Computed values

Within SOGGA, ZrCu₂ intermetallic (P2₁/m) (at the lattice parameters of ZrGe₂) is found to have a N(E) within ~0.2 eV of E_F of 0.996 states/eV per atom. magnesium scandium aluminum oxide (MgScAlO₄) (Imma) was studied in G0W0+BSE, where its E_b (lowest direct exciton) equals 0.865 eV, its lowest bright exciton energy equals 6.052 eV and its RI at 589 nm (incl. excitons) equals 1.863. Experimentally, MgScAlO4 (YbFe2O4 type, R-3m) has a refractive index of 1.7573 (single crystal, at 900 nm, along c, variable angle spectroscopic ellipsometry). Within hybrid DFT (HSE06), sodium strontium lead chloride (Na₂SrPbCl₆) (R3) is found to have a calculated minimum direct band gap of 5.376 eV. digallium tritelluride (I4₁md) ((001) in-plane biaxial strain of -0.75%) was studied in DFT-PBEsol (remark: doubtful), where its average electronic part of the relative permittivity equals 8.469 and its n_∞ (orientational average) equals 2.910. In₂GaSbAs₂ (Imm2) was studied in hybrid DFT (HSE06), where its calculated band-gap energy equals 0.44 eV. Within DFT-PBEsol, In₃Al₂N₂As₃ (R3m) is found to have a N(E) within ~0.2 eV of E_F of 0.074 states/eV per atom. PbGeP₂ (I-42d) was studied in DFT (r2SCAN), where its lowest q = 0 optical phonon frequency ν_opt (minus sign if imaginary) equals 47.77 1/cm. MgZn3S4 (P-43m) (-4.5% biaxial strain in the (001) plane, other dimensions held) was studied in OFR2, where its strain energy E_s equals 45.83 meV atom⁻¹ and its average in-plane stress (tensile positive) equals -8.758 GPa. MoB3 (R-3m) was studied in PBEsol+DMFT, where its largest paramagnetic-state d-shell local moment at long times equals 0.029 μ_B, its largest instantaneous d-shell magnetic moment equals 1.714 μ_B and its QP mass enhancement equals 1.044. lithium oxide (LiO₈) (Cm) was studied in DFT (r2SCAN), where its lattice constant a equals 7.901 Å, its unit cell dimension c equals 4.934 Å, its crystallographic density D_x equals 2.414 g/cm³ and its β (conventional cell) equals 127.0 deg. Within MACE-MPA-0 (machine-learned potential), MgLaScIn intermetallic (Imm2) is found to have a mean atomic volume of 26.7 Å³/atom. Within DFT-PBEsol, TaTiWMo intermetallic (F-43m) is found to have a Debye temperature from elastic constants of 282.8 K. Within hybrid DFT (HSE06), vanadium iron aluminum germanide (VFe₄AlGe₂) (R-3m) is found to have a calculated minimum direct band gap of 1.463 eV. Within MS2, Ru₂Ni intermetallic (P-3m1) ((0001) in-plane biaxial strain of +0.8%) is found to have a mean atomic volume of 12.7 Å³/atom. Within DFT-PBEsol, Ag₂MgGeS₂Se₂ (Fmm2) (remark: doubtful) is found to have a hole eff. mass (directional harmonic avg.) of 0.201 mₑ. Within optB86b-vdW, SrCaCuGa intermetallic (R3m) is found to have a N(E) within ~0.2 eV of E_F of 0.820 states/eV per atom and a mean Fermi velocity ⟨v_F⟩ of 3.453 10⁵ m/s. RbNaPH (P3m1) was studied in DFT-PBEsol, where its static dielectric constant equals 10.8. barium silver gold oxide (Ba₂AgAuO₄) (C2/m) was studied in DFT (r2SCAN), where its calculated band-gap energy equals 0.95 eV. Within DFT (r2SCAN), PdMn₇ intermetallic (Fm-3m) ((001) in-plane biaxial strain of -3%) (remark: doubtful) is found to have a strain energy E_s of -1.096 meV atom⁻¹ and an average in-plane stress (tensile positive) of -0.825 GPa. Within MACE-MPA-0 (machine-learned potential), TiRuPtCu intermetallic (Pmmm) is found to have a mean atomic volume of 14.0 Å³/atom. zirconium titanium sulfide (ZrTiS₆) (Pm) was studied in r2SCAN+D3(BJ), where its lowest q = 0 optical phonon frequency ν_opt (minus sign if imaginary) equals 67.39 1/cm. HfTi₂GeO₈ (Imm2) was studied in DFT (LDA), where its calculated minimum direct band gap equals 1.417 eV. Within rVV10, tin titanium telluride (SnTi₂Te₆) (P-31m) is found to have a second-order elastic constant C33 of 36.48 GPa, a second-order elastic constant C44 of 8.83 GPa and a Voigt-Reuss-Hill Poisson ratio ν_VRH of 0.371. Mg₃Pt₂Au intermetallic (P4/mmm) ((110) in-plane biaxial strain of -0.75%) was studied in DFT (LDA), where its calculated band-gap energy equals 0.00 eV. Ga₂Al₅P₄Sb₃ (R3m) was studied in SevenNet-l3i5 (machine-learned potential), where its mean atomic volume equals 24.4 Å³/atom. strontium indium gallium silicide (Sr₆In₂GaSi₃) (C2) was studied in DFT-PBEsol, where its ΔE_f equals -0.46 eV atom⁻¹. Within MS-B86bl, SrLaCuGa intermetallic (F-43m) is found to have a N(E) within ~0.2 eV of E_F of 0.699 states/eV per atom and a mean Fermi velocity ⟨v_F⟩ of 4.408 10⁵ m/s. Within r2SCAN+D3(BJ), orthorhombic black phosphorus (+4.5% shear deformation between [100] and [001]) is found to have a calculated band-gap energy of 0.00 eV. In experiments on unstrained P (black phosphorus, Cmce), the band gap is 0.3 eV (bulk). CsRbPdH2 (R3m) was studied in hybrid DFT (HSE06), where its ΔE_f equals -0.32 eV atom⁻¹. scandium tin telluride (ScSnTe₃) (P-31m) was studied in QSGW, where its calculated minimum direct band gap equals 1.516 eV. Ti₂PtPdGa₂ intermetallic (P-6m2) was studied in DFT-PBEsol, where its B_0 equals 170 GPa. HfTaNb intermetallic (P3m1) was studied in DFT (r2SCAN), where its product of resistivity and electron mean free path in the ab plane equals 9.856 10⁻¹⁶ Ω m² and its (ρλ)_c equals 5.944 10⁻¹⁶ Ω m².